Calculated properties

We ran GGA-PBEsol on Ru<sub>2</sub>YSi<sub>2</sub> in I4/mmm, tetragonal (P = 12 GPa) and found that its lattice constant a is 4.057 Å, its lattice constant c is 9.277 Å, its density is 7.553 g/cm³, its mean distance to the nearest neighbour is 2.472 Å, its shortest distance from Si to its first shell of neighbours is 2.320 Å and its longest distance from Si to its first shell of neighbours is 2.385 Å. In the lab, Ru2YSi2 (ThCr2Si2-type body-centered tetragonal, I4/mmm) at ambient pressure shows a = 4.158, c = 9.546 Å (quoted experimental structure).